First-principles data

Within PBE+D3(BJ), Mg2AsBr [R3m] (at 2 GPa) is found to have a computed band gap of 0.2 eV.

Ni₂AgSn [No. 225] ((110) biaxial strain, ε = +1.2%) was studied in PBEsol, where its density of states within about 0.2 eV of the Fermi level equals 0.557 states/eV per atom, its mean Fermi velocity equals 6.247 10⁵ m/s, its energy relative to the unstrained cell equals 2.928 meV/atom and its mean in-plane stress, positive in tension equals 2.778 GPa.

PtTl₄ [No. 229] was studied in r²SCAN, where its lattice constant a equals 6.636 Å, its density equals 11.51 g/cm³, its mean distance to the nearest neighbour equals 2.873 Å, its shortest distance from Tl to its first shell of neighbours equals 2.873 Å and its longest distance from Tl to its first shell of neighbours equals 2.873 Å.

Within LDA, HfCr₂N₃ [No. 139] (remark: doubtful: it includes the strain energy of another functional's geometry) is found to have a formation energy of -1.3 eV per atom.

Cd2CuGeO4 [Cm] was studied in PBE, where its density equals 6.005 g/cm³, its mean distance to the nearest neighbour equals 2.004 Å, its lattice constant a equals 6.280 Å, its lattice constant b equals 3.520 Å, its lattice constant c equals 10.84 Å and its β of the conventional cell equals 101.3 °.

Ba₂BiTaO₆ [No. 87] (uniaxially strained by +2.4% along [001], zero transverse strain) was studied in LDA, where its mean distance to the nearest neighbour equals 2.171 Å, its shortest distance from Ba to its first shell of neighbours equals 2.737 Å and its longest distance from Ba to its first shell of neighbours equals 2.970 Å.

Within PBEsol, SnCSe₄ [No. 12] is found to have a formation energy of 0.3 eV per atom.

CrTiN₂ [No. 123] (lattice parameters set to CrZrN₂ values) was studied in PBE, where its longitudinal speed of sound in a polycrystal equals 7.139 km/s, its transverse speed of sound in a polycrystal equals 4.528 km/s and its elastic Debye temperature equals 668.8 K.

Within HSEsol, ordered AlP₀.₆As₀.₄ [No. 119] is found to have a computed band gap of 2.1 eV.

Within PBEsol, RuMn₃N [No. 5] (remark: not the ground state; doubtful: it includes the strain energy of another functional's geometry) is found to have a formation energy of 0.1 eV per atom.

ordered LiCa₂Hg₀.₅Cd₀.₅ [No. 166] was studied in PBE, where its volume equals 27 Å³ per atom.

Experimentally, unstrained ZnO (P63mc) has a highest zone-centre phonon of 551.7 cm⁻¹ (single crystal, 10 K, inelastic neutron scattering). wurtzite ZnO (uniaxially strained by +0.5% along [0001]) was studied in PBE (remark: without LO-TO splitting), where its highest zone-center phonon equals 510 cm⁻¹.

In experiments on TaN (P-62m), the bulk modulus is 288 GPa (powder, synchrotron X-ray diffraction in a diamond anvil cell). Within PET-MAD-S 1.6 (machine-learned potential), TaN [No. 189] is found to have a bulk modulus of 277 GPa.

Within HSE06, InAlPSb [Pmm2] (-1% biaxial strain in the (001) plane) is found to have a computed band gap of 0.7 eV.

Measurements on unstrained NdAlGe (tetragonal LaPtSi type, I41md) find a saturation moment per atom of 0.9367 μB (1.8 K, high-field magnetisation). NdAlGe [No. 109] ((001) biaxial strain, ε = +2.4%) was studied in LAK, where its magnetic moment equals 1.1 μB per atom.

Within PBE, rock-salt MgSe [Fm-3m] is found to have a shear modulus (Hill average) of 41.45 GPa, a Young's modulus (Hill average) of 101.3 GPa, an elastic constant C11 of 114.2 GPa, an elastic constant C12 of 33.93 GPa and an elastic constant C44 of 42.35 GPa.

Experiment gives unstrained LaNi2 (phase not stated) a band gap of 0 eV (a metal, no gap). LaNi₂ [No. 227] (lattice parameters set to HfNi₂ values) was studied in PBEsol, where its computed band gap equals 0.0 eV.

HfSi₃CGe₃ [No. 25] was studied in PET-OMat-S (machine-learned potential), where its formation energy equals 0.1 eV per atom.

YGaAl₂N₄ [No. 156] (uniaxially strained by -1% along [0001]) was studied in GW (G₀W₀@PBE), where its computed smallest direct gap equals 3.537 eV.

ScHO2 [Cmc21] was studied in rev-vdW-DF2 (remark: doubtful), where its hole mass (harmonic mean over directions) equals 1.127 m_e.

Within MACE-MPA-0 (machine-learned potential), Ti3VAl2C2 [P3m1] is found to have a volume of 13 Å³ per atom.

RbCs₄F₃Br₂ [No. 123] was studied in PBEsol (remark: without LO-TO splitting), where its highest zone-center phonon equals 208 cm⁻¹.

diaspore (HAlO2) [Pnma] was studied in PBEsol+D3, where its computed smallest direct gap equals 5.706 eV.

ordered Sn₀.₁₂₅Ge₀.₂₅Si₀.₆₂₅ [No. 156] (under 2 GPa) was studied in PET-OMat-S (machine-learned potential), where its volume equals 22 Å³ per atom.

An isolated sheet of BiSbTe₃ (+3.2% equibiaxial in-plane strain) was studied in PBEsol+D3(BJ), where its electron affinity equals 4.6 eV.

Within PBEsol, ZrNbF₆ [No. 225] ((001) biaxial strain, ε = +1.5%) is found to have a volume of 18 Å³ per atom.

Within PBE, TiSiC2 [P3m1] (-2.4% biaxial strain in the (0001) plane) (remark: doubtful) is found to have an electron effective mass of 0.39 electron masses.

Within r²SCAN+rVV10, Sb₂Ge₂Se₂S₃ [No. 156] is found to have an electron effective mass of 0.19 electron masses.

Within HSEsol, ScGaO₃ [No. 155] is found to have a computed band gap of 5.6 eV.

ZrSiC₂ [No. 156] ((0001) biaxial strain, ε = +2%) was studied in HSE06, where its computed smallest direct gap equals 1.534 eV.

ordered In₀.₅Ga₀.₅Sb [No. 156] was studied in PBEsol, where its volume equals 32 Å³ per atom.

InAlS₃ [No. 194] was studied in PBE, where its hole mass (harmonic mean over directions) equals 0.803 m_e.